First-principles data

crystal	symmetry	system	functional	remark	calculated band gap [eV]	measured
In5Ag4Au3	Cm, monoclinic	(010) biaxial strain, ε = -1.5%	DFT-PBEsol	-	0.00	-
2H-WTe2	P63/mmc	-	optB88-vdW	-	0.88	WTe2 (1T', 6-layer polytype): band gap = 0.06 eV (quantum spin Hall monolayer on bilayer graphene/6H-SiC, scanning tunneling spectroscopy)
marcasite FeS2	Pnnm	-	DFT-PBE	-	0.85	-
hafnium titanate (HfTiO4)	Cmmm, orthorhombic	-	DFT-HSE06	-	3.70	HfTiO4 (orthorhombic, Pbcn): optical gap = 3.42 eV (nanostructure, nanocrystalline sputtered film, allowed indirect transition, optical transmission)
Sr2YTaO6	Amm2	on the lattice of Sr2ScTaO6	DFT-PBEsol	-	0.34	unstrained Sr2YTaO6 (P21/c): band gap = 4.7 eV (powder, diffuse reflectance)
MgSnSTe	R3m, rhombohedral	(0001) biaxial strain, ε = -1%	r²SCAN+rVV10	-	0.16	-
Sn2NBr	-	sheet	PW91	-	0.70	-
Sn7GeO8	Cm	-	HSE06@PBE	-	2.12	-
Al2BiLaO6	P42/mcm, tetragonal	external pressure of 16 GPa	HSEsol	doubtful: the step to a band edge, which was taken from another method's bands, may not hold here	4.33	-
Ti5Lu	P6/mmm, hexagonal	-	DFT-PBEsol	-	0.00	-
hexagonal lanthanum(III) oxide	P-3m1, trigonal	uniaxial strain ε = -1% along [0001]	DFT (LDA)	-	3.70	unstrained La2O3 (P-3m1): band gap = 6.0 eV
Al2Cu2Se3Te	C2, monoclinic	-	DFT-HSE06	-	1.96	-
SnGeSSe	Pmc21, orthorhombic	(001) biaxial strain, ε = +2%	HSE06@PBE	-	1.23	-
rock salt sodium iodide	-	-	GW (G₀W₀@PBE)	-	5.65	band gap = 5.9 eV (300 K, Tl-activated scintillator)
anti-CdCl2-type cesium monoxide	-	external pressure of 1 GPa	PBE+D3	-	1.28	Cs2O (R-3m) at ambient pressure: band gap = 2.0 eV (approximate)
GaN5O14	I-4, tetragonal	ε_biax = +4.5% in the (001) plane, all other strains zero	HSE06@PBE	-	3.69	-